Calculations on ordered In0.5Al0.5BP2 (I-42m) with HSE06 yield a computed band gap of 1.3 eV.

Calculations on AsMgPb2Sb (Cmc2_1) with SCAN yield a computed band gap of 0.2 eV.

With B3PW91, we obtain for F5HHfK2 (Amm2) (at 16 GPa) a computed band gap of 7.4 eV.

With HSE06, we obtain for Co2NiPdPt4 (Amm2) a computed band gap of 0.0 eV.

With GLLB-SC, we obtain for W2Mo2S2Te5Se (Cm) (+3% biaxial strain in the (001) plane) a computed band gap of 0.8 eV.

Calculations on SeTe2Ti3 (R32) with r²SCAN yield a computed band gap of 0.0 eV.

With HSE06, we obtain for NO3Y4 (Pm-3m) a computed band gap of 0.0 eV.

With non-SCC DFTB+LJ (tight binding), we obtain for 3R-molybdenum disulfide (+1.5% shear strain between [1-100] and [0001]) a computed band gap of 1.9 eV.

Calculations on Al2Co4CuNi (Cmmm) with rMS-RPBEl yield a computed band gap of 0.0 eV.

With r²SCAN, we obtain for TaNb9 (P4/mmm) (+2% biaxial strain in the (001) plane) a computed band gap of 0.0 eV.

Calculations on hafnium trisulfide (P2_1/m) (+1.5% uniaxial strain along [100]) with SCAN0 yield a computed band gap of 2.8 eV. In the lab, unstrained HfS3 (ZrSe3 type, P21/m) shows an optical gap of 2.8 eV (optical absorption).

Calculations on C36H30Te6 (P-1) with rVV10 yield a computed band gap of 0.9 eV.

Calculations on Au4Zn3Zr2 (C2/m) with HSE06 yield a computed band gap of 0.0 eV.

With optB86b-vdW+SOC, we obtain for Ba2PtIrSb2 (P-6m2) a computed band gap of 0.0 eV.

With PBEsol, we obtain for NbNi3 (Pmmn) (+1.5% shear strain between [010] and [100]) a computed band gap of 0.0 eV.

With MS0, we obtain for ytterbium arsenate (I4_1/amd) (remark: 4f levels left out) a computed band gap of 4.6 eV.

With revPBE0, we obtain for tetragonal zinc phosphide (-2% biaxial strain in the (001) plane) a computed band gap of 1.8 eV. When unstrained Zn3P2 (P42/nmc) is measured, the band gap is 1.5 eV.

Calculations on Ge2IrY (Cmcm) (at 9 GPa) with HSE06 yield a computed band gap of 0.0 eV.

Calculations on ordered ScTe0.75Se0.25 (Cmmm) (-2.4% uniaxial strain along [100]) with TASK yield a computed band gap of 0.0 eV.

Calculations on Cd2Hf7O16 (R-3) with HSE06 yield a computed band gap of 4.3 eV.

With LAK, we obtain for AgCuBi2O2Se2 (P-4m2) a computed band gap of 0.8 eV.

Calculations on ordered Hf1.5Ti0.5Cu (Amm2) with HSE06 yield a computed band gap of 0.0 eV.

Calculations on SSc2Y (R-3m) with PBEsol yield a computed band gap of 0.0 eV.

With r2SCAN+SOC, we obtain for beta-tungsten monoboride (Cmcm) a computed band gap of 0.0 eV. Measurements on WB (Cmcm) find a band gap of 0 eV (a metal, no gap).

Calculations on PdS4Sn (P2/m) with LDA (remark: doubtful: it relaxed to a cell whose proportions differ from the given one's by over 8%) yield a computed band gap of 0.0 eV.

With HISS, we obtain for Ca2GaPd6 (C2/m) a computed band gap of 0.0 eV.

Calculations on AlGaSSeTe (P1) (P1 order with 43% unlike pairs) with HSE06 yield a computed band gap of 2.8 eV.

With BEEF-vdW, we obtain for Ti4SnS10 (C2/m) (on the lattice of Hf4SnS10) a computed band gap of 0.5 eV.

With SG4, we obtain for Ga5InP2Sb4 (P3m1) (at 4 GPa) a computed band gap of 0.0 eV.

With HSE06, we obtain for Mg2NSc6 (Fm-3m) a computed band gap of 0.0 eV.

Calculations on 211 MAX phase vanadium aluminum carbide (-2.4% biaxial strain in the (11-20) plane) with PBEsol yield a computed band gap of 0.0 eV. When unstrained V2AlC (MAX phase, P63/mmc) is measured, the band gap is 0 eV (a metal, no gap).

With r2SCAN+rVV10, we obtain for carbon diselenide (P4_2/mnm) (at 3 GPa, started as P42/mnm) a computed band gap of 1.7 eV.